DFT results

Compound	Space group	Case	Method	Remark	Result	measured
Ca2PdF6	Cmce	hole transport	r²SCAN+SOC	The undoped crystal's own electrons and holes change the coefficient by 10 μV/K or more up to 10¹⁸ per cm³ at 900 K, and the second set's often at heavier doping and lower temperature too. Those values hang on the gap, and on giving electrons and holes the same relaxation time. r2SCAN usually makes a gap too narrow. HSE06 gives these bands a gap of 3.76 eV; The holes are so heavy that they may hop rather than move in bands, which the calculation assumes	Seebeck coefficient α for a doping density of 1e+18/cm³ at room temperature 822 μV K⁻¹; Seebeck coefficient α for a doping density of 1e+19/cm³ at room temperature 624 μV K⁻¹; Seebeck coefficient α for a doping density of 1e+20/cm³ at room temperature 425 μV K⁻¹; Seebeck coefficient α for a doping density of 1e+21/cm³ at room temperature 222 μV K⁻¹	-
La2TiS5	Pnma	at 600 K	r2SCAN	-	phonon thermal conductivity in the a direction inside one 100 nm grain 0.83 W/mK; lattice thermal conductivity along the b axis within a single 100 nm grain 1.4 W/mK; κ_L along c in a single 100 nm grain 0.91 W/mK	-
indium oxyhydroxide	Pmn2_1	-	r2SCAN	-	computed bandgap 2.55 eV	optical gap 3.7 eV (at an unstated temperature, by diffuse reflectance, on a powder)
AgScW2O8	C2/c	-	HSE06	-	ε_∞ 4.65; optical refractive index 2.16; linear birefringence 0.126; sub-bandgap reflectance 0.134; optical polarizability 19.4 Å³ per formula unit	-